Calculated properties

Calculations on ScCuS2 (space group No. 186) with r2SCAN yield a shear modulus of 41 GPa and a Young's modulus of 107 GPa.

In experiments on Mn2As (P4/nmm), the volume is 14.86 Å³/atom (diffraction). Calculations on Mn2As (space group No. 129) with r2SCAN yield a volume of 15.7 Å³/atom.

Calculations on Zr4Hf3ThTeS23 (space group No. 6) with r²SCAN+rVV10 yield a volume of 21.7 Å³/atom.

Calculations on Pd3YSe4 (space group No. 223) with r²SCAN, quasi-harmonic to first order yield a mean linear thermal expansion at 300 K by r2SCAN of 8.2 10⁻⁶/K, a mean linear thermal expansion from 300 to 1000 K by r2SCAN of 8.6 10⁻⁶/K, a mean Grüneisen parameter at 300 K by r2SCAN of 1.26 and a thermal pressure coefficient at 300 K by r2SCAN of 2.36 MPa/K.

With r2SCAN, we obtain for ScZrN2 (space group R-3m) a shear modulus of 174 GPa and a Young's modulus of 419 GPa.

Calculations on Co4CsTe4 (space group No. 12) with r2SCAN yield a volume of 26.8 Å³/atom.

Calculations on In6Au3Cs (space group No. 166) with r2SCAN yield a density of 8.12 g/cm³, an energy above competing phases of 27 meV/atom, a cohesive energy of 2.83 eV/atom and a states at Fermi level of 0.30 per eV per atom.

Experiment gives AlCuO2 (R-3m) a thermal conductivity of 3.5 W/(m K) (delafossite, 298 K, bulk material). Calculations on delafossite AlCuO2 (space group No. 166) (temperature: 300, grain: 20) with Boltzmann equation in r²SCAN yield a mean lattice thermal conductivity at 300 K by the Boltzmann equation in r2SCAN of 62.94 W/(m K), a lattice thermal conductivity in its worst direction at 300 K by the Boltzmann equation in r2SCAN of 56.38 W/(m K), a mean width of the phonons, as a share of their frequency, at 300 K by the Boltzmann equation in r2SCAN of 1.71 %, a share of the lattice thermal conductivity that is tunnelling between modes at 300 K by the Boltzmann equation in r2SCAN of 0.24 % and a mean lattice thermal conductivity in r2SCAN at 300 K in grains of 20 nm of 16.5 W/(m K).